Simulation summary

HSE06 run on Cs2AgYBr6 (space group I4/m) finished: theoretical Eg^dir = 5.08 eV
HSE06 run on As₄O₆ (space group Cmcm) finished: theoretical Eg^dir = 5.28 eV [measured: As4O6 (monoclinic, P21/c): band gap 4.0 eV]
r2SCAN run on rock-salt LaP finished: theoretical Eg^dir = 0.36 eV
HSE06 run on GaAlO₃ (space group Pna2₁) finished: theoretical Eg^dir = 5.29 eV, calculated density = 5.05 g/cm3, energy above the convex hull of competing phases = 22 meV per atom [measured: GaAlO3 (alloy, R-3c): band gap 6.45 eV (film, XPS energy-loss onset)]